DFT results

| Compound | Symmetry | Method | Result | expt. |
|---|---|---|---|---|
| RbScTe2 | R-3m | HSE06 | calculated least direct gap 2.27 eV; calculated band gap with spin-orbit coupling 1.27 eV | - |
| MgTiTeO6 | P312 | PBE0 | calculated least direct gap 5.07 eV; calculated band gap with spin-orbit coupling 4.98 eV; density 4.89 g/cm³ | - |
| vanadium(IV) oxide | Pbca | HSE06 | calculated least direct gap 2.15 eV | - |
| tribarium tungstate | Fm-3m | r²SCANh | calculated least direct gap 3.99 eV; calculated band gap with spin-orbit coupling 3.93 eV; density 6.67 g/cm³; energy above competing phases 107 meV/atom | - |
| CaSiS3 | C2/c | HSE06 | calculated least direct gap 3.66 eV | - |
| CaMo3F20 | P-1 | r²SCAN+U+rVV10 | calculated least direct gap 3.27 eV; calculated band gap with spin-orbit coupling 3.23 eV | - |
| HfV4O12 | R-3 | HSE06 | calculated least direct gap 3.50 eV; density 3.45 g/cm³ | - |
| zinc monoselenide | Pbam | HSE06 | calculated least direct gap 2.53 eV | ZnSe (F-43m): band gap = 2.7 eV (bulk) |
| NaGaSe2 | Fdd2 | r²SCAN+rVV10 | calculated least direct gap 2.37 eV | - |
| Ga3Si4S3 | P-3m1 | HSE06 | calculated least direct gap 1.34 eV; calculated band gap with spin-orbit coupling 1.21 eV | - |
| cristobalite-type boron orthophosphate | I-4 | HSE06 | calculated least direct gap 9.90 eV | - |
| La5BiS9 | Cmc2_1 | r²SCAN+rVV10 | calculated least direct gap 1.27 eV | - |
| KBa7MgAl12SbO24 | R3m | r²SCANh | calculated least direct gap 1.96 eV; density 3.44 g/cm³; energy above competing phases 42 meV/atom | - |
| SrLaMg2O3F3 | Pmc2_1 | HSE06 | calculated least direct gap 6.35 eV; density 5.01 g/cm³; energy above competing phases 116 meV/atom | - |
| aluminium monotelluride | R-3m | HSE06 | calculated least direct gap 2.27 eV; calculated band gap with spin-orbit coupling 1.36 eV | - |
| ilmenite-type potassium metaantimonate | - | PBE0 | calculated least direct gap 5.65 eV; density 4.49 g/cm³ | - |
| BiCdO2Br | P4mm | r²SCAN+rVV10 | calculated least direct gap 3.07 eV | - |
| Na2SnGeP2 | Pmc2_1 | HSE06 | calculated least direct gap 1.07 eV | - |
| Ba3Lu4O9 | R32 | HSE06 | calculated least direct gap 4.77 eV; density 8.02 g/cm³; energy above competing phases 10 meV/atom | Ba3Lu4O9 (R3): band gap = 5.64 eV (powder, diffuse reflectance) |
| Cs3Ir2H9 | R-3c | HSE06 | calculated least direct gap 3.66 eV; calculated band gap with spin-orbit coupling 3.58 eV | - |
| Cu2SiSe3 | Cmc2_1 | HSE06 | calculated least direct gap 1.80 eV; calculated band gap with spin-orbit coupling 1.73 eV | - |
| magnesium metasilicate | P-1 | PBE0 | calculated least direct gap 7.17 eV; density 3.02 g/cm³; energy above competing phases 28 meV/atom | MgSiO3 (enstatite, Pbca): band gap = 8.8 eV (300 K, normal-incidence specular reflectance), density = 3.2 g/cm³ (approximate value) |
| ordered Cd0.5Zn0.5Te | I-42d | HSE06 | calculated least direct gap 1.88 eV; calculated band gap with spin-orbit coupling 1.59 eV | - |
| CaPtSiO5 | P2_12_12_1 | HSE06 | calculated least direct gap 2.77 eV | - |
| NaLiGd2Mg2Si2O8F4 | I4_1/acd | r²SCAN | calculated least direct gap 4.89 eV | - |
| Mg2ZnCrN4 | I-42m | HSE06 | calculated least direct gap 2.85 eV | - |
| LaInN2 | Pnma | HSE06 | calculated least direct gap 1.65 eV | - |
| BiMg2Sb3I4 | R3m | HSE06+D3 | calculated least direct gap 1.62 eV; calculated band gap with spin-orbit coupling 0.79 eV; density 5.68 g/cm³; energy above competing phases 82 meV/atom | - |
| Chevrel-phase MgMo3Se4 | P-1 | HSE06 | calculated least direct gap 1.83 eV | - |
| Sr2CaSbBO3 | P6_3/mmc | HSE06 | calculated least direct gap 3.07 eV; calculated band gap with spin-orbit coupling 2.82 eV | - |
| Sb2Te3 | C2/m | HSE06 | calculated least direct gap 0.72 eV | - |
| InGaO3 | Pnma | HSE06 | calculated least direct gap 3.45 eV; calculated band gap with spin-orbit coupling 3.45 eV | InGaO3 (β-Ga2O3 type, C2/m): band gap = 3.3 eV (approximate) |